crystal  symmetry  system  theory  remark  result  measured
CrIn2S4  No. 74  -  HSE06  -  magnetic moment 0.51 μB/atom  -
cubic perovskite strontium ferrate(IV)  No. 221  -  LDA  -  DOS within ~0.4 eV of EF 0.254 states/eV per atom; near-EF spin polarization -33.89 %; largest single-site spin moment (m_max) 2.818 μB  ordered moment 2.96 μB (cubic perovskite, single crystal, for Fe, 2 K, single-crystal neutron diffraction)
Sr4PbTe5  No. 139  -  PBEsol  -  volume 35.6 Å3/atom  -
Rh2Pd13  P-1  Ag substituting for Rh, 1 in 4  HSE06  doubtful  net magnetic moment of the simulation cell (spin only) 15.68 μB; largest single-site spin moment (m_max) 1.652 μB  -
InAl2P2Sb  P3m1  -  SevenNet-0 (machine-learned potential)  -  K0 61 GPa  -
LaScAl2  No. 123  (110) face, 12.5 Å thin film  r²SCAN  -  work function φ 3.28 eV  -
monoclinic nickel tungstate  -  H-on-O substitution (next to 1 Ni and 2 W), doped with 12.5% hydrogen  TM  not the ground state  net magnetic moment of the simulation cell (spin only) 3 μB; largest single-site spin moment (m_max) 1.470 μB  -
Na2TiNi2S4  No. 12  (010) face, 5.2 Å thin film  optB88-vdW  -  magnetic moment 0.25 μB/atom  -